Crystal & Symmetry & Case & Theory & Calculated smallest direct gap [eV] & experiment \\
\hline
MgHgSe2 & P-4m2 & - & r2SCAN+SOC & 0.935 & - \\
HfSn2S6 & R-3 & at 1.5 GPa & HSE06+D3(BJ) & 1.785 & - \\
YSc2InN4 & Pmm2 & +2% (010) biaxial strain & optPBE-vdW & 0.680 & - \\
Sn2SiGe5 & Cm & +3% biaxial strain in the (001) plane, other dimensions held & revM06 & 1.036 & - \\
Rb2TlKH4 & Cmmm & at the lattice parameters of CsRb2KH4 & BEEF-vdW & 2.361 & - \\
Ba2Cu2Cd2S5 & C2/m & +1% uniaxial strain along [001] & HSE06 & 2.193 & unstrained Ba2Cu2Cd2S5 (C2/m): band gap = 2.21 eV (UV-vis diffuse reflectance) \\
TlPS3 & Immm & - & HSE06 & 2.737 & - \\
In2GaBAs4 & Pmm2 & - & HSE06 & 0.588 & - \\